Calculated properties

formula, symmetry, system, theory, remark, result, experiment
β-Al3Y, -, -, r²SCAN, -, density ρ 3.63 g/cm³; decomposition energy (negative if stable) 8 meV atom⁻¹; cohesive energy (E_coh) 4.18 eV per atom; density of states at the Fermi level 0.31 per eV per atom, Al3Y (phase not stated): density = 3.613 g/cm³ (X-ray density)
TiGeTe6, "C2/m, #12", -, "the study of doping limits (r²SCAN+rVV10, against HSE06's band edges)", -, n-type Fermi-level limit below EC -0.06 eV; p-type doping limit above the VBM -0.34 eV, -
β-VAgO3, "Cm, #8", -, r²SCAN, -, volume 12.5 Å³/atom, VAgO3 (C2/c): volume = 14.08 Å³/atom (diffraction)
CuMg26Se27, Fm-3m, -, B3LYP, the magnetic order is undecided, magnetic moment per atom 0.02 μB per atom, -
HfTi15N16, Im-3m, -, r²SCAN, -, magnetic moment per atom 0.00 μB per atom, -
MgCd4S5, I-4m2, (101) surface, r²SCAN+rVV10, -, surface energy γ 0.71 J m-2, -
Pr2Cu2Cd, C2/m, -, r²SCAN, -, bulk elastic modulus 58 GPa, -
orthorhombic CrNdO3, -, -, "r²SCAN+U+rVV10, without spin-orbit coupling, at 300 K", -, "DOS effective mass of electrons mde 2.99 m₀; m*_DOS,h 7.24 m₀", -
Pb2TeCl2, "P-3m1, #164", -, HSE, -, theoretical smallest valence-to-conduction band separation at the same k-point 1.99 eV, -
CaNiTeO6, P312, -, r²SCAN+U, -, density ρ 4.89 g/cm³; decomposition energy (negative if stable) 8 meV atom⁻¹, -
Sn7HfMg16Ge8P32, "I-4, #82", (121) face, r²SCAN, may be polar, surface energy γ 0.91 J m-2, -
TmTe, Fm-3m, -, r²SCAN+rVV10, -, density ρ 8.94 g/cm³; density of states at the Fermi level 0.531 per eV per atom, -